We ran PBEsol on Nb1 O4 Y1 (P2₁, monoclinic) and found that its incompressibility is 150 GPa.
We ran PET-MAD-S 1.6+D3(BJ) (machine-learned potential) on Rb2PdC2 (P-3m1) and found that its volume is 25.6 Å^3/atom. As measured, it has a volume of 26.30 Å³/atom (diffraction).
We ran PBE on a (100)-oriented surface of Pd1 Pt1 Si2 (Pmn2₁, orthorhombic) (7.1 Å film) and found that its D(E) averaged from about 0.2 eV below to about 0.2 eV above E_F is 0.367 states/eV per atom.
When a (010)-oriented surface of O2 Si1 (Pna2₁, orthorhombic) (10.7 Å film) is calculated with PET-OMat-S+D3(BJ) (machine-learned potential), the specific surface energy is 2.07 J m⁻². Experimentally, O2 Si1 (phase not stated) has a mean surface energy of 0.307 J/m² (silica).